Mean speed of sound: theory against experiment

### stishovite (SiO2)
| source | value | notes |
|---|---|---|
| r²SCAN | 8.04 km/s | calculated |
| experiment | 7.864 km/s | measured elastic constants |

### Be3Al2Si6O18 beryl
| source | value | notes |
|---|---|---|
| r²SCAN | 6.13 km/s | calculated |
| experiment | 6.043 km/s | measured elastic constants |

### wurtzite AlN (P63mc)
| source | value | notes |
|---|---|---|
| r²SCAN | 7.06 km/s | calculated |
| experiment | 7.092 km/s | single crystal, average of measured single-crystal elastic constants |

### CaMgSi2O6 (C2/c)
| source | value | notes |
|---|---|---|
| r²SCAN | 4.37 km/s | calculated |
| experiment | 4.989 km/s | measured elastic constants |